First-principles data

crystal  symmetry  system  functional  result  expt.
Mn2SiP3  Imm2  -  r2SCAN meta-GGA  formation energy per atom -0.3 eV per atom  -
TlAg<sub>2</sub>O<sub>3</sub>  No. 12  -  r2SCAN meta-GGA  average volume per atom 16 Å3/atom  -
TaBS<sub>4</sub>  No. 141  -  rev-vdW-DF2  formation energy per atom -0.7 eV per atom  -
RbCuC2  P42/mmc  -  HSE06 hybrid DFT  theoretical smallest direct gap 3.24 eV; mass per unit volume 2.77 g/cm³; energy relative to competing phases 282 meV/atom  -
K<sub>2</sub>Pb<sub>2</sub>TeSe<sub>2</sub>  No. 15  -  r2SCAN+rVV10  mass per unit volume 5.01 g/cm³; cohesive energy 3.14 eV per atom  -
Rb3K5Be8O12  Pm  compare: mixture  PBEsol against the same mixture  E(compound) − E(competing-phase mixture) in PBEsol 9 meV/atom  -
KOH·4H2O  Cmm2  -  r2SCAN meta-GGA  theoretical bandgap 5.1 eV  -
Pb<sub>2</sub>FeTaO<sub>6</sub>  No. 123  -  r2SCAN+U  largest atomic magnetic moment 3.86 μ_B; magnetisation μ<sub>0M</sub> 0.00 T; energy of the lowest non-ferromagnetic order relative to the ferromagnetic state -267.6 meV per magnetic atom  Pb2FeTaO6 (alloy, R3m): ordered moment = 3.08 μB (for Fe, 10 K, neutron powder diffraction)
AgSbP2Se6  P-31c  species: H2O, start: crystal  r2SCAN+rVV10  energy released on H<sub>2</sub>O uptake 0.72 eV per molecule; first-step H<sub>2</sub>O uptake by mass 15.9 %  -
LiAl<sub>2</sub>B<sub>6</sub>  No. 191  -  DFT (PBE)  average volume per atom 9 Å3/atom  -
SrPdGe  No. 62  -  r2SCAN meta-GGA  formation energy per atom -0.7 eV per atom  -
Pb2(SeO4)F2  C2/c  -  HSE06 hybrid DFT  theoretical bandgap 4.6 eV  -